Q: What does r2SCAN+SOC give for AuCuSc2Te4 (space group I-42m)?
A: The cell volume per atom is 32 Å³ per atom.

Task: estimate the PET-OMAD-S (machine-learned potential) result for ordered In₀.₂Ga₀.₄Al₀.₄N (space group Imm2).
Answer: cell volume per atom 12 Å³ per atom

Q: What does r²SCAN give for CuZr₂ (space group C2/m) (at 2.5 GPa)?
A: The cell volume per atom is 19 Å³ per atom.
In the lab, CuZr2 (I4/mmm) at ambient pressure shows a volume of 19.33 Å³/atom (diffraction).

Task: estimate the GGA-PBEsol result for Cu3Au-type VIr₃.
Answer: cell volume per atom 14 Å³ per atom
Experiment gives VIr3 (Pm-3m) a volume of 13.83 Å³/atom (diffraction).

Q: What does vdW-DF3-opt1 give for InGaAlPTe₃ (space group Cm)?
A: The cell volume per atom is 29 Å³ per atom.

Q: What does MACE-MPA-0 (machine-learned potential) give for V2CSi (space group Pmn21)?
A: The cell volume per atom is 12 Å³ per atom.

Task: estimate the r²SCAN result for SnTl₂Se₂O₈ (space group R3̄m).
Answer: cell volume per atom 16 Å³ per atom

Task: estimate the GGA-PBEsol result for rock-salt YN (space group Fm3̄m) (+3% uniaxial deformation along [001]).
Answer: cell volume per atom 15 Å³ per atom
When unstrained YN (Fm-3m) is measured, the volume is 14.50 Å³/atom (diffraction).

Q: What does r²SCAN give for ordered Rb₀.₅K₀.₅LiSe (space group P4mm) ((110) biaxial strain, ε = +3%)?
A: The cell volume per atom is 27 Å³ per atom.

Q: What does DFT-LDA give for ordered Mg₀.₂₅Cd₀.₂₅Zn₀.₅S (space group Amm2)?
A: The cell volume per atom is 22 Å³ per atom.

Task: estimate the GGA-PBEsol result for 8H-SiC (space group P63mc) (+3% uniaxial strain along [1-100]).
Answer: cell volume per atom 11 Å³ per atom
In experiments on unstrained SiC (8-layer polytype, P63mc), the volume is 10.34 Å³/atom (diffraction).

Q: What does DFT-LDA give for TiIrRhIn (space group I4̄m2)?
A: The cell volume per atom is 15 Å³ per atom.